RhAuO2 (R-3m) (+3.6% [1-100]/[0001] shear strain) was studied in HSE06, where its onset energy of strong light absorption (abs. coeff. 10/μm) equals 2.603 eV, its power reflection coefficient at 589 nm equals 26.88 %, its index of refraction n for 589 nm light equals 3.154, its extinction coefficient κ (λ = 589 nm) equals 0.000, its index of refraction n for 193 nm light equals 1.766 and its extinction coefficient κ (λ = 193 nm) equals 1.760.

double perovskite CoFeLa2O6 (R-3) was studied in SOGGA, where its onset energy of strong light absorption (abs. coeff. 10/μm) equals 0.645 eV, its power reflection coefficient at 589 nm equals 23.02 %, its index of refraction n for 589 nm light equals 1.993, its extinction coefficient κ (λ = 589 nm) equals 1.183, its index of refraction n for 193 nm light equals 2.231 and its extinction coefficient κ (λ = 193 nm) equals 1.456.

Within PBEsol, AlLuLa2O6 (I4/m) is found to have an onset energy of strong light absorption (abs. coeff. 10/μm) of 4.334 eV, a power reflection coefficient at 589 nm of 16.13 %, an index of refraction n for 589 nm light of 2.342, an extinction coefficient κ (λ = 589 nm) of 0.000, an index of refraction n for 193 nm light of 2.688 and an extinction coefficient κ (λ = 193 nm) of 1.257.

β-nickelous oxalate was studied in r²SCAN, where its onset energy of strong light absorption (abs. coeff. 10/μm) equals 3.468 eV, its power reflection coefficient at 589 nm equals 11.60 %, its index of refraction n for 589 nm light equals 2.033, its extinction coefficient κ (λ = 589 nm) equals 0.000, its index of refraction n for 193 nm light equals 1.864 and its extinction coefficient κ (λ = 193 nm) equals 0.867.

Within r²SCAN, Na2AlH5 (P4/mmm) (+1.2% biaxial strain in the (110) plane) is found to have an onset energy of strong light absorption (abs. coeff. 10/μm) of 5.352 eV, a power reflection coefficient at 589 nm of 7.533 %, an index of refraction n for 589 nm light of 1.757, an extinction coefficient κ (λ = 589 nm) of 0.000, an index of refraction n for 193 nm light of 2.538 and an extinction coefficient κ (λ = 193 nm) of 0.696.

SnCa3F2 (Cmcm) (1 GPa) was studied in r²SCAN, where its onset energy of strong light absorption (abs. coeff. 10/μm) equals 1.691 eV, its power reflection coefficient at 589 nm equals 51.16 %, its index of refraction n for 589 nm light equals 3.710, its extinction coefficient κ (λ = 589 nm) equals 2.863, its index of refraction n for 193 nm light equals 0.946 and its extinction coefficient κ (λ = 193 nm) equals 1.216.

Within PBEsol, Cd3BeSe2Te2 (Pmm2) (in the unit cell of BeHg3Se2Te2) is found to have an onset energy of strong light absorption (abs. coeff. 10/μm) of 2.106 eV, a power reflection coefficient at 589 nm of 29.04 %, an index of refraction n for 589 nm light of 3.264, an extinction coefficient κ (λ = 589 nm) of 0.468, an index of refraction n for 193 nm light of 1.606 and an extinction coefficient κ (λ = 193 nm) of 2.147.

Within HSE06, Ir4Sb4TeS3 (R3) (in the unit cell of Ir4Bi4TeS3) is found to have an onset energy of strong light absorption (abs. coeff. 10/μm) of 2.334 eV, a power reflection coefficient at 589 nm of 40.03 %, an index of refraction n for 589 nm light of 4.429, an extinction coefficient κ (λ = 589 nm) of 0.256, an index of refraction n for 193 nm light of 2.067 and an extinction coefficient κ (λ = 193 nm) of 2.433.

Within HSE06, SnZrBaO5 (C2/c) is found to have an onset energy of strong light absorption (abs. coeff. 10/μm) of 5.289 eV, a power reflection coefficient at 589 nm of 9.860 %, an index of refraction n for 589 nm light of 1.915, an extinction coefficient κ (λ = 589 nm) of 0.000, an index of refraction n for 193 nm light of 2.510 and an extinction coefficient κ (λ = 193 nm) of 0.454.

BaBPO5 (P3221) was studied in HSE06, where its onset energy of strong light absorption (abs. coeff. 10/μm) equals 8.831 eV, its power reflection coefficient at 589 nm equals 5.894 %, its index of refraction n for 589 nm light equals 1.641, its extinction coefficient κ (λ = 589 nm) equals 0.000, its index of refraction n for 193 nm light equals 1.773 and its extinction coefficient κ (λ = 193 nm) equals 0.000.

Sr2Si3O8 (C2/m) was studied in PBEsol, where its onset energy of strong light absorption (abs. coeff. 10/μm) equals 5.825 eV, its power reflection coefficient at 589 nm equals 9.429 %, its index of refraction n for 589 nm light equals 1.886, its extinction coefficient κ (λ = 589 nm) equals 0.000, its index of refraction n for 193 nm light equals 2.246 and its extinction coefficient κ (λ = 193 nm) equals 0.249.

Within evGW0@r2SCAN, LiNaCs4B2P4 (Cm) is found to have an onset energy of strong light absorption (abs. coeff. 10/μm) of 3.550 eV, a power reflection coefficient at 589 nm of 14.76 %, an index of refraction n for 589 nm light of 2.248, an extinction coefficient κ (λ = 589 nm) of 0.000, an index of refraction n for 193 nm light of 1.748 and an extinction coefficient κ (λ = 193 nm) of 1.207.

Within PBEsol, Al2IrCoBe8 (P-4m2) is found to have an onset energy of strong light absorption (abs. coeff. 10/μm) of 1.048 eV, a power reflection coefficient at 589 nm of 49.19 %, an index of refraction n for 589 nm light of 4.540, an extinction coefficient κ (λ = 589 nm) of 2.248, an index of refraction n for 193 nm light of 1.988 and an extinction coefficient κ (λ = 193 nm) of 2.672.

Within HSE06, WScN3 (Pmc21) is found to have an onset energy of strong light absorption (abs. coeff. 10/μm) of 3.233 eV, a power reflection coefficient at 589 nm of 29.08 %, an index of refraction n for 589 nm light of 3.341, an extinction coefficient κ (λ = 589 nm) of 0.000, an index of refraction n for 193 nm light of 2.235 and an extinction coefficient κ (λ = 193 nm) of 2.209.

Within TPSS, Pt3Ti3GeSi2 (Imm2) is found to have an onset energy of strong light absorption (abs. coeff. 10/μm) of 1.852 eV, a power reflection coefficient at 589 nm of 63.70 %, an index of refraction n for 589 nm light of 7.345, an extinction coefficient κ (λ = 589 nm) of 3.361, an index of refraction n for 193 nm light of 1.555 and an extinction coefficient κ (λ = 193 nm) of 2.642.

TiBi2CaO6 (R3) was studied in HSE06, where its onset energy of strong light absorption (abs. coeff. 10/μm) equals 4.098 eV, its power reflection coefficient at 589 nm equals 17.14 %, its index of refraction n for 589 nm light equals 2.413, its extinction coefficient κ (λ = 589 nm) equals 0.000, its index of refraction n for 193 nm light equals 2.406 and its extinction coefficient κ (λ = 193 nm) equals 1.429.

Within PBEsol, stannite CZGeS (+3% [001] uniaxial strain, lateral dimensions fixed) is found to have an onset energy of strong light absorption (abs. coeff. 10/μm) of 1.359 eV, a power reflection coefficient at 589 nm of 26.46 %, an index of refraction n for 589 nm light of 2.905, an extinction coefficient κ (λ = 589 nm) of 0.743, an index of refraction n for 193 nm light of 2.357 and an extinction coefficient κ (λ = 193 nm) of 2.027. In experiments on unstrained Cu2ZnGeS4 (I-4), the refractive index is 2.65 (at 886 nm, variable-angle spectroscopic ellipsometry).

Within HSE12, Cu2CdSiS4 (Pmn21) (at 2.5 GPa) is found to have an onset energy of strong light absorption (abs. coeff. 10/μm) of 4.270 eV, a power reflection coefficient at 589 nm of 18.70 %, an index of refraction n for 589 nm light of 2.524, an extinction coefficient κ (λ = 589 nm) of 0.000, an index of refraction n for 193 nm light of 2.628 and an extinction coefficient κ (λ = 193 nm) of 1.208.

NaBrF2 (R-3m) ((0001)-plane biaxial strain: -3.6%) was studied in HSE06, where its onset energy of strong light absorption (abs. coeff. 10/μm) equals 6.688 eV, its power reflection coefficient at 589 nm equals 4.978 %, its index of refraction n for 589 nm light equals 1.574 and its extinction coefficient κ (λ = 589 nm) equals 0.000.

Within sX-LDA, Al2PbCaO5 (Cm) is found to have an onset energy of strong light absorption (abs. coeff. 10/μm) of 3.595 eV, a power reflection coefficient at 589 nm of 14.74 %, an index of refraction n for 589 nm light of 2.246, an extinction coefficient κ (λ = 589 nm) of 0.000, an index of refraction n for 193 nm light of 2.369 and an extinction coefficient κ (λ = 193 nm) of 1.012.

Sb2STe2 (P2/m) (uniaxial strain ε = +2% along [010]) was studied in B3PW91, where its onset energy of strong light absorption (abs. coeff. 10/μm) equals 1.464 eV, its power reflection coefficient at 589 nm equals 60.50 %, its index of refraction n for 589 nm light equals 6.273, its extinction coefficient κ (λ = 589 nm) equals 3.259, its index of refraction n for 193 nm light equals 1.006 and its extinction coefficient κ (λ = 193 nm) equals 1.823.

perovskite magnesium metagermanate (Pnma) was studied in r2SCANh, where its onset energy of strong light absorption (abs. coeff. 10/μm) equals 5.513 eV, its power reflection coefficient at 589 nm equals 9.098 %, its index of refraction n for 589 nm light equals 1.864, its extinction coefficient κ (λ = 589 nm) equals 0.000, its index of refraction n for 193 nm light equals 2.111 and its extinction coefficient κ (λ = 193 nm) equals 0.272. In the lab, MgGeO3 (phase not stated) shows a refractive index of 1.741 (at 589 nm, least principal value).

Sn2Al2AgLiSe8 (Imm2) (uniaxial strain ε = +1.5% along [001]) was studied in HSE06, where its onset energy of strong light absorption (abs. coeff. 10/μm) equals 2.812 eV, its power reflection coefficient at 589 nm equals 24.16 %, its index of refraction n for 589 nm light equals 2.874, its extinction coefficient κ (λ = 589 nm) equals 0.386, its index of refraction n for 193 nm light equals 2.268 and its extinction coefficient κ (λ = 193 nm) equals 2.388.

AlYO2S (P4mm) ((001)-plane biaxial strain: -1.2%) was studied in PBEsol, where its onset energy of strong light absorption (abs. coeff. 10/μm) equals 4.354 eV, its power reflection coefficient at 589 nm equals 16.01 %, its index of refraction n for 589 nm light equals 2.334, its extinction coefficient κ (λ = 589 nm) equals 0.000, its index of refraction n for 193 nm light equals 2.557 and its extinction coefficient κ (λ = 193 nm) equals 1.159.